First-principles data

When AlBiFe2O6 [R3, No. 146] is calculated with r²SCAN, the largest spin moment on one atom is 3.959 μB.
We ran HSE03 on Ca2FeSbO6 [P21/m, No. 11] (pressurized to 4.5 GPa) (remark: not the ground state) and found that its largest spin moment on one atom is 4.227 μB.
We ran PBEsol on Pb2BiVO6 [P4/mmm, No. 123] (pressurized to 2 GPa) (remark: not the ground state) and found that its largest spin moment on one atom is 0.944 μB.
When V2SSe2 [P-3m1, No. 164] (pressurized to 2 GPa) is calculated with PBE+D3(BJ), the largest spin moment on one atom is 1.748 μB.
When a freestanding sheet of SnGeRhVTe6 (strained +4.8% along both in-plane axes) is calculated with PBE, the largest spin moment on one atom is 1.840 μB, the energy relative to the unstrained cell is 37.44 meV/atom and the mean in-plane stress, positive in tension is 2.765 N/m.
We ran r²SCAN on Rb2Nb4Cr2O13 [C2/m, No. 12] and found that its largest spin moment on one atom is 3.650 μB.
When Na2VAlO4 [C2/m, No. 12] (alternating spin-up and spin-down (001) planes) is calculated with r²SCAN, the largest spin moment on one atom is 1.534 μB.
We ran r²SCAN on 6H-perovskite Ba3Ir2CoO9 and found that its largest spin moment on one atom is 2.810 μB.
When a freestanding sheet of MoCl3 (molybdenum trichloride) (strained +3.6% along both in-plane axes) is calculated with rSCAN, the largest spin moment on one atom is 0.814 μB.
We ran PBE+U on Na2NiBiF7 [Ima2] and found that its largest spin moment on one atom is 1.830 μB.
We ran mBJ on MgNiO2 [P3m1, No. 156] and found that its largest spin moment on one atom is 1.793 μB.
We ran PBEsol on 2H-barium manganite [P63/mmc, No. 194] (ε_biax = +2% in the (10-10) plane, all other strains zero) (remark: not the ground state) and found that its largest spin moment on one atom is 2.721 μB, its energy relative to the unstrained cell is 7.385 meV/atom and its mean in-plane stress, positive in tension is 4.548 GPa. Experimentally, unstrained BaMnO3 (P63/mmc) has an ordered moment of 1.31 μB (for Mn, 1.7 K, neutron powder diffraction).
When CrI2 (chromium(II) iodide) [P21, No. 4] is calculated with TPSS, the largest spin moment on one atom is 3.676 μB. Measurements on CrI2 (Cmc21) find an ordered moment of 2.95 μB (for Cr, 8 K, time-of-flight neutron powder diffraction).
When La2VAlO6 [P4/mmm, No. 123] is calculated with PBEsol (remark: doubtful), the largest spin moment on one atom is 1.410 μB.
We ran r²SCAN on MgCo4O8 [R3m, No. 160] and found that its largest spin moment on one atom is 2.843 μB.
When rutile manganese(II) fluoride [P42/mnm, No. 136] is calculated with PBEsol, the largest spin moment on one atom is 4.523 μB. Measurements on it find an ordered moment of 5 μB (rutile, for Mn).
We ran PBEsol+U on Li2FeCl4 (lithium iron(II) chloride) [Cmmm, No. 65] and found that its largest spin moment on one atom is 3.744 μB.
We ran r²SCAN on CsZnCrF6 [Imma, No. 74] and found that its largest spin moment on one atom is 2.870 μB.
When Ba2NiOsO6 [P-3m1, No. 164] is calculated with PBE+U, the largest spin moment on one atom is 1.820 μB. Experiment gives it an ordered moment of 1.47 μB (for Ni, 5 K, neutron powder diffraction).
When EuAu2Al2 [P4/nmm, No. 129] is calculated with PBE+U, the largest spin moment on one atom is 6.720 μB.
We ran r²SCAN on ordered Cs0.5Na3.5FeO3 [C2/m, No. 12] and found that its largest spin moment on one atom is 3.530 μB.
When ZnNiFe4O8 [R3m, No. 160] is calculated with r²SCAN, the largest spin moment on one atom is 4.148 μB.
When Y5Co2Sb [I4/mcm] is calculated with PBE, the largest spin moment on one atom is 0.010 μB.
We ran PBEsol on Ba2VNbO6 [P4/mmm] (remark: doubtful) and found that its largest spin moment on one atom is 1.362 μB.
We ran PBE on VWO5 [Pmn21] (remark: doubtful) and found that its largest spin moment on one atom is 0.795 μB.
When K3MoCl6 [Fm-3m] is calculated with HSE06@PBE, the largest spin moment on one atom is 2.307 μB.
We ran PBEsol on TiBiFe2O6 [R3, No. 146] (biaxially strained by +1% in the (0001) plane) and found that its largest spin moment on one atom is 3.546 μB, its energy relative to the unstrained cell is 1.656 meV/atom and its mean in-plane stress, positive in tension is 2.514 GPa.
We ran HSE06 on a sheet of CrPS4 and found that its largest spin moment on one atom is 2.971 μB.
We ran PBEsol on VNbO4 [I-4m2, No. 119] (alternating spin-up and spin-down (101) planes) and found that its largest spin moment on one atom is 1.524 μB and its energy relative to the ferromagnetic start is 63.98 meV per V atom.
We ran r²SCAN on Co3Te4 [Fd-3m] and found that its largest spin moment on one atom is 1.397 μB.
When NaSrMnO3 [Cmce, No. 64] is calculated with r²SCAN, the largest spin moment on one atom is 3.630 μB.
When CaMnO2 [C2/m, No. 12] (biaxially strained by -1.6% in the (001) plane) is calculated with PBE, the largest spin moment on one atom is 4.411 μB, the energy relative to the unstrained cell is 5.415 meV/atom and the mean in-plane stress, positive in tension is -4.176 GPa.